Compound; Symmetry; System; Functional; Remark; Result; measured
MgZnCl4; P2/m; -; PBEsol+D3; -; formation energy from the elements -1.71 eV atom⁻¹; -
1T-rhodium ditelluride; -; (0001) in-plane biaxial strain of +1.2%; PBE+rVV10L; -; mean atomic volume 24.4 Å³/atom; unstrained RhTe2 (Pa-3): volume 22.27 Å³/atom (diffraction)
Ni3SO6; R3; ferromagnetic (10-10) planes stacked antiferromagnetically; PBEsol+U; -; largest on-site spin moment 1.771 μ_B; -
Ti3MoAl8; Amm2; -1.5% uniaxial deformation along [100]; DFT (LDA); -; electronic DOS in a window of about ±0.4 eV centered on the Fermi energy 0.565 states/eV per atom; -
SnGeO2; P4/nmm; (001) in-plane biaxial strain of -0.75%; LDA (VWN); -; theoretical VBM–CBM gap 0.79 eV; -
B2Nb2SO7; Cm; -3% biaxial strain in (010), no Poisson relaxation; DFT-PBEsol; -; "hole eff. mass (directional harmonic avg.) 1.262 m_0; total energy per atom referenced to zero strain 31.05 meV/atom; direction-averaged in-plane stress σ_ip (positive for tension) -17.21 GPa"; -
B2 BeTi; -; -; DFT-PBEsol; -; mean atomic volume 12.3 Å³/atom; -
TaSnPtS6; P3m1; -3% uniaxial strain along [1-100]; rev-vdW-DF2; -; "electronic DOS in a window of about ±0.2 eV centered on the Fermi energy 0.220 states/eV per atom; total energy per atom referenced to zero strain 7.899 meV/atom; uniaxial normal stress (compression negative) -4.107 GPa"; -
Tl2Sn2H5Br; P4/mmm; pressurized to 1 GPa; DFT-r2SCAN; doubtful; electronic DOS in a window of about ±0.2 eV centered on the Fermi energy 0.073 states/eV per atom; -
PtPdSnSi; Pmc2_1; (010) in-plane biaxial strain of -1.5%; DFT-PBEsol; -; "electronic DOS in a window of about ±0.2 eV centered on the Fermi energy 0.261 states/eV per atom; total energy per atom referenced to zero strain 4.659 meV/atom; direction-averaged in-plane stress σ_ip (positive for tension) -2.854 GPa"; -
InScO3; R32; -; DFT-PBEsol; doubtful; hole eff. mass (directional harmonic avg.) 1.387 m_0; -
Sn3Se5S; -; nanosheet, +1% in-plane biaxial strain; r2SCAN+rVV10; doubtful; valence band maximum below the vacuum level 6.44 eV; -
anatase-type tin(IV) oxide; I4_1/amd; uniaxial [001] strain of +3%, laterally clamped; PET-OMat-S (machine-learned potential); -; "total energy per atom referenced to zero strain 7.123 meV/atom; uniaxial normal stress (compression negative) 5.257 GPa"; -
MoSSe; P-6m2; P-6m2 site ordering, fraction of unlike pairs = 30%; PBE+D3(BJ); -; mean atomic volume 18.4 Å³/atom; -
NiPt5GeSi5; Pm; -; DFT-r2SCAN; -; mean atomic volume 14.3 Å³/atom; -
wurtzite indium monophosphide; -; -; DFT (LDA); -; mean atomic volume 24.9 Å³/atom; InP (F-43m): volume 25.41 Å³/atom (diffraction)
NiAl2F9; Cmcm; -; PBE+U; -; "a-axis lattice constant 7.060 Å; lattice parameter b 12.32 Å; lattice parameter c 7.266 Å"; -
RhAgCuAl; F-43m; -; MS2; -; "electronic DOS in a window of about ±0.2 eV centered on the Fermi energy 0.442 states/eV per atom; mean Fermi speed 6.851 10⁵ m/s"; -
Na2SrGeS4; I-42m; +1.5% uniaxial strain along [001]; DFT-r2SCAN; -; theoretical VBM–CBM gap 2.92 eV; unstrained Na2SrGeS4 (trigonal): band gap 3.8 eV
CuGaTe2; I41/amd; -; DFT-PBEsol; -; formation energy from the elements -0.08 eV atom⁻¹; CuGaTe2 (I-42d): formation enthalpy -168.2 kJ/mol
Pb3CGe2; Cm; -; DFT-PBEsol; -; mean atomic volume 26.7 Å³/atom; -
wurtzite CdS; P63mc; -; GW (G₀W₀@PBE); -; theoretical VBM–CBM gap 2.02 eV; band gap 2.42 eV (wurtzite, at Γ)
ZrGeO4 (zirconium orthogermanate); Cmmm; -; rigid-ion Morse (force field); without LO-TO splitting; maximum zone-center phonon frequency (no LO-TO splitting) 956 1/cm; ZrGeO4 (I41/a): highest zone-centre phonon 802 cm⁻¹ (powder, Raman spectroscopy)
YTaO4 (yttrium orthotantalate); P2_1; -; AM05; -; hole eff. mass (directional harmonic avg.) 1.843 m_0; -
SnGeSi4N8; Pm; +3% uniaxial deformation along [001]; DFT-PBEsol; -; "a-axis lattice constant 7.753 Å; lattice parameter b 3.011 Å; lattice parameter c 8.138 Å; density ρ 4.186 g/cm^3; average nearest-neighbor distance 1.768 Å; minimum first-shell distance around N 1.705 Å"; -
Ta3Nb3C2S4; P-3m1; -; DFT (LDA); -; electronic DOS in a window of about ±0.4 eV centered on the Fermi energy 0.693 states/eV per atom; -
Ba2ZrTiO6; Amm2; (100) in-plane biaxial strain of +2%; HSEsol; -; theoretical VBM–CBM gap 4.41 eV; unstrained Ba2ZrTiO6 (alloy, Pm-3m): band gap 3.3 eV (diffuse reflectance)
HfVN2; P4/mmm; -; DFT-PBEsol; -; "density ρ 10.56 g/cm^3; average nearest-neighbor distance 2.163 Å; a-axis lattice constant 3.059 Å; lattice parameter c 4.325 Å; average nearest-neighbor distance at the 6-coordinate V site 2.163 Å"; -
Sr3ZrTi2O9; P-3m1; -1.5% biaxial strain in the (11-20) plane; PET-OMAD-S (machine-learned potential); -; "total energy per atom referenced to zero strain 5.866 meV/atom; direction-averaged in-plane stress σ_ip (positive for tension) -5.150 GPa"; -
Ge2SSe; -; nanosheet, -2% in-plane biaxial strain; HSE06@PBE; -; conduction band minimum below the vacuum level 3.00 eV; -
BaPbZr2O6; P4/mmm; lattice parameters set to BaPbTi2O6 values; DFT-PBE; -; theoretical smallest direct gap 3.829 eV; -
Zr3Ga2; P4/mbm; +0.75% biaxial strain in the (001) plane; DFT-PBEsol; -; theoretical VBM–CBM gap 0.00 eV; -